tetragonal Bi2O2Se (space group I4/mmm), at 7.5 GPa by HSE -> calculated VBM–CBM gap 1.29 eV
tetragonal BaMgIn3 (space group I-4m2), +1% biaxial strain in the (001) plane, other dimensions held by HSE -> calculated VBM–CBM gap 0.00 eV
tetragonal Ga2Te5 (space group I4/m), +2.4% uniaxial strain along [001], other dimensions held by AM05 -> calculated VBM–CBM gap 0.88 eV; vs lab value: Ga2Te5 (I4/m): smallest direct gap = 1.36 eV (film, optical absorption corrected for scattering)
MgCdSe2 (space group P-4m2) by HISS -> calculated VBM–CBM gap 2.75 eV
monoclinic Ga3AlAsSb3 (space group Cm), on the lattice of Ga3AlPSb3 by GGA-PBEsol (remark: doubtful: the gap is so narrow that the bands may be crossed or inverted) -> calculated VBM–CBM gap 0.14 eV
RuIn3 (space group P42/mnm) by GGA-PBEsol -> calculated VBM–CBM gap 0.18 eV
triclinic Ag4S3O3 (space group P1), +1% biaxial strain in the (100) plane by r2SCANh (remark: doubtful) -> calculated VBM–CBM gap 0.78 eV
hexagonal BaAlBO3F2 (space group P6_3/m) by HSE -> calculated VBM–CBM gap 8.30 eV; vs lab value: BaAlBO3F2 (P-62c): optical gap = 7.52 eV (UV absorption edge)
trigonal SnSi5 (space group P3m1), on the lattice of GeSi5 by GGA-PBEsol -> calculated VBM–CBM gap 0.00 eV
rhombohedral SnPS3 (space group R-3) by GW (G₀W₀@PBE) -> calculated VBM–CBM gap 2.20 eV
monoclinic Mg2Ge2P3Bi (space group C2) by DD-RSH-CAM -> calculated VBM–CBM gap 1.32 eV
RbLiZrF6 (space group P312), on the lattice of RbLiTiF6 by GGA-PBEsol -> calculated VBM–CBM gap 7.25 eV
HfZr3Hg2 (space group P4mm), on the lattice of HfZr3Pt2 by r²SCAN -> calculated VBM–CBM gap 0.00 eV
triclinic MgCd4Se4S (space group P1) by HSE -> calculated VBM–CBM gap 1.98 eV
cubic MnCoNiTl (space group F-43m) by HSE -> calculated VBM–CBM gap 0.00 eV
tetragonal Rb2CaCl2I2 (space group I4/mmm), at 3 GPa by DFT-LDA -> calculated VBM–CBM gap 3.95 eV
Mg2AsP7 (space group P1) by HSE -> calculated VBM–CBM gap 1.06 eV
tetragonal Cu2ZnTiS4 (space group I-42m) by DD-RSH-CAM+SOC -> calculated VBM–CBM gap 2.07 eV
trigonal MgGeN2 (space group P3m1), -3% uniaxial strain along [0001] by DFT-LDA -> calculated VBM–CBM gap 0.26 eV; vs lab value: MgGeN2 (Pna21): band gap = 4.28 eV (film, optical transmittance)
rhombohedral Zn2AlBiO6 (space group R3), -3% biaxial strain in the (11-20) plane, other dimensions held by WC -> calculated VBM–CBM gap 1.08 eV
monoclinic AsNO (space group Cc), on the lattice of PNO by evGW0@r2SCAN -> calculated VBM–CBM gap 5.06 eV
orthorhombic ScAlN2 (space group Pmmn), -1.5% uniaxial strain along [100] by rSCAN -> calculated VBM–CBM gap 1.20 eV
monoclinic La5Ta2O12 (space group C2/m) by HSE (remark: doubtful: a missing or small moment may come from starting with too little spin, or none) -> calculated VBM–CBM gap 0.00 eV
orthorhombic Sr2CdO3 (space group Imm2) by r²SCAN -> calculated VBM–CBM gap 2.02 eV